Formula, Space group, Case, observed, Functional, Remark, Result
T2-Mo5B2Si, -, (001) in-plane biaxial strain of -1.2%, unstrained Mo5B2Si (I4/mcm): volume 12.46 Å³/atom (diffraction), DFT (r2SCAN), -, mean atomic volume 12.4 Å³/atom
NiTi2, Fm-3m, -, -, DFT (r2SCAN), doubtful, mean Fermi speed 2.150 10⁵ m/s
SnCsClI2, "Pmmm, orthorhombic", uniaxial strain ε = -0.5% along [010], -, revPBE, -, hole effective mass (harmonic mean over directions) 0.450 mₑ; energy difference ΔE with respect to the unstrained lattice 0.158 meV atom⁻¹; applied uniaxial stress (σ > 0 for tension) -0.197 GPa
Pb2HfTiO6, Pmm2, -, -, DFT (r2SCAN), doubtful, electron effective mass 1.21 mₑ
ordered Sn0.5Si0.5O2, "Cmmm, orthorhombic", -, -, MACE-MPA-0 (machine-learned potential), -, mean atomic volume 10.2 Å³/atom
CaC2-type SrC2, -, "+3% [110] uniaxial strain, lateral dimensions fixed", unstrained SrC2 (I4/mmm): highest zone-centre phonon 1850 cm⁻¹ (powder), DFT-PBE, without LO-TO splitting, highest optical phonon frequency at Γ 1858 cm-1
Ga3AsP2O12, "C2, monoclinic", (100) in-plane biaxial strain of -0.8%, -, DFT-PBEsol, -, energy difference ΔE with respect to the unstrained lattice 0.410 meV atom⁻¹; direction-averaged in-plane stress σip (positive for tension) -0.591 GPa
InBN2, "R3m, rhombohedral", external pressure of 1 GPa, -, CHGNet 0.3.0 (machine-learned potential), -, mean atomic volume 10.3 Å³/atom
AuPd6Fe, "P4/mmm, tetragonal", -, -, EAM (force field), -, modulus of rigidity (Hill average) 48.64 GPa; modulus of elasticity (Hill average) 134.4 GPa; c11 228.6 GPa; c12 170.7 GPa; c13 170.4 GPa; c33 220.4 GPa
PdAuSn8, C222, -, -, DFT-PBE, -, d_max from Au to its first coordination shell 2.933 Å
AlMnF5, "Cmcm, orthorhombic", "collinear AFM, moments changing sign from one (001) plane to the next", "AlMnF5 (phase not stated): ordered moment 4.05 μB (for Mn, 1.2 K)", DFT (LDA), -, largest on-site spin moment 4.881 μB
Cd3BeO4, "P3m1, trigonal", -, -, SevenNet-l3i5 (machine-learned potential), -, mean atomic volume 14.6 Å³/atom
Sn4Cu, "I4/mmm, tetragonal", -, -, PET-OMat-S (machine-learned potential), -, mean atomic volume 24.5 Å³/atom
TiBiFe2O6, R3, +3% biaxial strain in the (0001) plane, -, DFT-PBEsol, -, a-axis length 5.428 Å; lattice constant c 13.53 Å; D_calc 6.704 g cm⁻³; average nearest-neighbor distance 2.008 Å; minimum first-shell distance around Ti 1.960 Å; d_max from Ti to its first coordination shell 2.055 Å
ZnCdSeTe, "Pm, monoclinic", (001) in-plane biaxial strain of -2%, -, Stillinger-Weber (force field), -, mean atomic volume 27.3 Å³/atom
CaKCO3F, "P-6m2, hexagonal", (0001) in-plane biaxial strain of +1%, -, HSE06@PBE, -, calculated smallest direct gap 6.157 eV
GaYN2, "R-3m, rhombohedral", -, -, optB88-vdW, -, c13 89.00 GPa; c33 329.9 GPa; c44 60.04 GPa; Poisson's ratio (Voigt–Reuss–Hill average) 0.387; longitudinal wave speed cL in a polycrystal 6.004 km s⁻¹; transverse wave speed cT in a polycrystalline solid 2.583 km s⁻¹
MnV2Lu3Ge6, "Cmmm, orthorhombic", -, -, DFT-PBE, -, largest on-site spin moment 2.070 μB
ZnCoSiO4, "Imma, orthorhombic", -, -, DFT-PBEsol, -, electron effective mass 2.27 mₑ
GaInCdSe4, "P222, orthorhombic", -, -, MACE-MPA-0 (machine-learned potential), -, mean atomic volume 29.1 Å³/atom
alpha-Si3N4, "P31c, trigonal", -, "optical gap 5.6 eV (powder, diffuse reflectance edge)", HSE06@PBE, -, calculated VBM–CBM gap 6.13 eV
SnHfPb2O6, "P4/mmm, tetragonal", -, -, r²SCAN+rVV10, doubtful: it includes the strain energy of another functional's geometry, E_form -2.32 eV/atom
Bi2LiKO6, "R32, rhombohedral", constrained to the KLiNb2O6 lattice, -, HSE06@PBE, -, calculated VBM–CBM gap 1.43 eV
GaTe, -, "sheet, +2.4% biaxial strain in its plane", -, hybrid DFT (HSE06), -, E_vac − E_CBM 3.91 eV
CuCo, "P-6m2, hexagonal", -, -, DFT (r2SCAN), -, average DOS within approximately ±0.2 eV of the Fermi level 0.513 states/eV per atom; mean Fermi speed 5.340 10⁵ m/s; spin polarization ratio near the Fermi energy -44.48 %; largest on-site spin moment 1.865 μB
PtCo, "P4/mmm, tetragonal", constrained to the PdPt lattice, -, DFT-PBEsol, -, lowest optical phonon frequency at Γ (imaginary shown as negative) 106.5 cm-1
L12 ScGa3, Pm-3m, -, -, MACE-MPA-0 (machine-learned potential), without LO-TO splitting, highest optical phonon frequency at Γ 240 cm-1
In3Ag3Li2, "Cm, monoclinic", (001) in-plane biaxial strain of +1.5%, -, DFT-PBE, -, energy difference ΔE with respect to the unstrained lattice 1.949 meV atom⁻¹; direction-averaged in-plane stress σip (positive for tension) 1.196 GPa
BeMgO2, "P3m1, trigonal", -, -, HSE06@PBE, -, calculated VBM–CBM gap 6.29 eV
Sn2PbZn3P6, "P-4m2, tetragonal", -, -, DFT-PBE, -, a-axis length 4.076 Å; lattice constant c 17.09 Å; D_calc 4.834 g cm⁻³; average nearest-neighbor distance 2.444 Å; minimum first-shell distance around Pb 2.626 Å; d_max from Pb to its first coordination shell 2.626 Å
InS, -, "sheet, -0.75% biaxial strain in its plane", -, DFT-PBEsol, -, lowest optical phonon frequency at Γ (imaginary shown as negative) 41.73 cm-1
Pb2SSe, -, sheet, -, DFT (r2SCAN), doubtful, E_vac − E_CBM 2.67 eV